Calculated properties

cubic CuO4Rh2, -0.75% [110] uniaxial strain by PBEsol (remark: doubtful) => average DOS within approximately ±0.4 eV of the Fermi level 0.642 states/eV per atom, spin polarization P close to the Fermi level -27.50 %, σ (uniaxial, tension positive) -0.567 GPa
CaH2O2 in P-3m1 by PET-OMat-S+D3(BJ) (machine-learned potential) => cell volume per atom 10.6 Å3/atom; vs measured: volume 10.96 Å³/atom (diffraction)
Al6As3P2Sb in Cm, no. 8, +0.8% [001] uniaxial strain by PBE+D3(BJ) => directional harmonic mean hole mass ⟨1/mh*⟩⁻¹ 0.287 m₀
Co2Fe in I4/mmm, no. 139 by r²SCAN => average DOS within approximately ±0.2 eV of the Fermi level 0.681 states/eV per atom, average Fermi velocity 4.435 10⁵ m/s, spin polarization P close to the Fermi level -63.47 %, largest atomic spin magnetic moment 2.900 Bohr magnetons
CdO3SZn3 in Pm, no. 6, (001) biaxial strain, ε∥ = +1.5%, ε⊥ = 0 by PET-OMat-S (machine-learned potential) (remark: without LO-TO splitting) => highest Γ-point phonon frequency 491 cm^-1
BCa2O6V in R3, no. 146 by rev-vdW-DF2 (remark: doubtful: it includes the strain energy of another functional's geometry) => enthalpy of formation -2.81 eV per atom
NiAs-type IrSn by PBEsol => cell volume per atom 19.2 Å3/atom; vs measured: volume 19.05 Å³/atom (diffraction)
GeO6Si2 in C222, no. 21, external pressure of 6 GPa by r²SCAN => cell volume per atom 14.0 Å3/atom
LaSi2 in I4/mmm by PBE (remark: doubtful: it includes the strain energy of another functional's geometry) => enthalpy of formation -0.23 eV per atom; vs measured: LaSi2 (I41/amd): formation enthalpy -183 kJ/mol, or -0.633 eV/atom (298 K)
Ge2Si6VW3 in Cm, no. 8 by PBEsol => average DOS within approximately ±0.4 eV of the Fermi level 0.262 states/eV per atom
CoPd3Si10Ti in R3m, no. 160 by PBE => volumetric mass density 5.001 g/cc, ⟨dNN⟩ 2.440 Å, cell length a 3.785 Å, lattice parameter c 56.76 Å, average Pd-site bond length (8 nearest neighbors) 2.547 Å
GaB3N2P2 in Amm2, at 4.5 GPa by PBE0 => computed Eg (direct) 1.212 eV
HfO4Sn in Cmmm, no. 65, -1.2% [100] uniaxial strain by PBEsol => cell volume per atom 12.2 Å3/atom
ScInGa2O6 in R3 by PBE => computed electronic band gap 2.62 eV
Ag3In4 in I4/mmm by r2SCAN+D3(BJ)-ATM => computed electronic band gap 0.00 eV
BrClLiNa in R3m, no. 160, -2.25% [0001] uniaxial strain by LDA (VWN) => computed electronic band gap 4.26 eV